{"formula": "HfNb2C2", "sg": "R-3m", "xc": "PBEsol", "cell volume per atom [Å3/atom]": 13}
{"formula": "CsO₄I", "sg": "F4̄3m, cubic", "xc": "r2SCAN-L", "remark": "doubtful", "harmonic average of the effective mass of holes over crystal directions [m₀]": 2.977}
{"formula": "TaTi₂Al₄", "sg": "I4/mmm, tetragonal", "xc": "r2SCAN", "E_form [eV/atom]": -0.3}
{"formula": "Rb₂Sb₂STe₃", "sg": "P1, triclinic", "xc": "PET-MAD-S 1.6 (machine-learned potential)", "E_form [eV/atom]": -0.7}
{"formula": "IrPt₂Ni", "sg": "Pmmm, orthorhombic", "xc": "HSE06", "remark": "doubtful", "min. optical phonon freq. at Γ (imag. as negative) [1/cm]": 86.11}
{"formula": "GaAl₂B₂N₅", "sg": "Imm2, orthorhombic", "xc": "PBEsol", "harmonic average of the effective mass of holes over crystal directions [m₀]": 0.920, "arithmetic mean of the Voigt and Reuss shear moduli [GPa]": 161.7, "Young's modulus (Voigt–Reuss–Hill average) [GPa]": 399.2, "VRH Poisson's ratio": 0.234, "empirical-model Hv [GPa]": 24.42}
{"formula": "1T-HfS₂", "case": "+2% uniaxial strain parallel to [11̄00]", "xc": "r2SCAN+D3(BJ)", "cell volume per atom [Å3/atom]": 22}
{"formula": "CoSi", "sg": "Pnma", "case": "+0.5% uniaxial strain along [010]", "xc": "r2SCAN", "longest Co–neighbour distance in the first coordination sphere [angstrom]": 2.355}
{"formula": "MgTiNiCu", "sg": "F-43m", "xc": "r2SCAN", "crystal density [g/cc]": 5.830, "mean nearest-neighbour distance [angstrom]": 2.620, "lattice parameter along the a axis [angstrom]": 6.051, "average of the 8 shortest interatomic distances from the Ti site [angstrom]": 2.620}
{"formula": "NbRhPtAg", "sg": "I-4m2", "xc": "r2SCAN", "electron-phonon resistivity at 300 K [uOhm cm]": 11}
{"formula": "PbCdSn₂Se₄", "sg": "C2/m, monoclinic", "case": "+3% equibiaxial strain in (010)", "xc": "r2SCAN", "elastic strain energy [meV atom⁻¹]": 11.27, "⟨σ_∥⟩ (tension positive) [GPa]": 2.030}
{"formula": "In₂Sc₂Ni", "sg": "Fmmm, orthorhombic", "xc": "HSE12s", "density of electronic states g(E) within roughly 0.4 eV on either side of the Fermi level [states/eV per atom]": 0.589}
{"formula": "tetradymite-type Sb₂SeTe₂", "xc": "optPBE-vdW", "remark": "without LO-TO splitting", "highest phonon wavenumber at q = 0 (without LO–TO splitting) [1/cm]": 173, "observed": "highest zone-centre phonon = 168 cm⁻¹ (rhombohedral tetradymite-type, 300 K, polarised micro-Raman)"}
{"formula": "HfZrS₂Se₂", "sg": "C2/m, monoclinic", "xc": "MS-B86bl", "remark": "doubtful: it includes the strain energy of another functional's geometry", "E_form [eV/atom]": -1.4}
{"formula": "SrCa3Pt", "sg": "Pm-3m", "xc": "BEEF-vdW", "bulk elastic modulus [GPa]": 26}
{"formula": "Ru₂IrAg", "sg": "Pmmm, orthorhombic", "xc": "PBEsol", "remark": "without LO-TO splitting", "highest phonon wavenumber at q = 0 (without LO–TO splitting) [1/cm]": 212}
{"formula": "NbTiGeSi₃", "sg": "C2, monoclinic", "case": "in the unit cell of HfTiGeSi₃", "xc": "r2SCAN", "density of electronic states g(E) within roughly 0.2 eV on either side of the Fermi level [states/eV per atom]": 0.272, "directionally averaged bare plasma frequency [eV]": 4.103, "direction-averaged ρλ [10⁻¹⁶ Ω m²]": 21.96}
{"formula": "pyrite-type SnO2", "sg": "Pa-3", "xc": "LDA", "remark": "without LO-TO splitting", "highest phonon wavenumber at q = 0 (without LO–TO splitting) [1/cm]": 638, "observed": "SnO2 (rutile, P42/mnm): highest zone-centre phonon = 779.5 cm⁻¹ (powder, 80 K, Raman spectroscopy)"}
{"formula": "FeRh₂In", "sg": "R3̄m, rhombohedral", "case": "+1% equibiaxial strain in (0001)", "xc": "PBEsol", "remark": "not the ground state", "magnetic moment [μB per atom]": 0.0}
{"formula": "RhCu₂Al", "sg": "P4/mmm, tetragonal", "xc": "PBEsol", "E_form [eV/atom]": -0.4}
{"formula": "Mn₄ZnGa₃Ge₄", "sg": "Amm2, orthorhombic", "xc": "MACE-MPA-0 (machine-learned potential)", "arithmetic mean of the Voigt and Reuss shear moduli [GPa]": 49.54, "Young's modulus (Voigt–Reuss–Hill average) [GPa]": 125.5, "maximum zone-centre phonon frequency ω_max of the modelled cell [1/cm]": 215.8, "mixing enthalpy with respect to I4/mmm MnGaGe and I4/mmm MnZnGe [meV atom⁻¹]": 3.765, "VRH Poisson's ratio": 0.266, "aggregate compressional wave velocity V_P [km s⁻¹]": 4.630}
{"formula": "SrMgPdGe₂", "sg": "I4̄m2, tetragonal", "case": "under +3% shear between [100] and [001]", "xc": "SCAN", "computed band gap [eV]": 0.0}
{"formula": "KAuI2", "sg": "C2/m", "xc": "B1WC", "min. optical phonon freq. at Γ (imag. as negative) [1/cm]": 41.10}
{"formula": "Ca₄La₄IrRu", "sg": "I4/mmm, tetragonal", "case": "+0.5% equibiaxial strain in (001)", "xc": "r2SCAN+SOC", "density of electronic states g(E) within roughly 0.2 eV on either side of the Fermi level [states/eV per atom]": 0.799}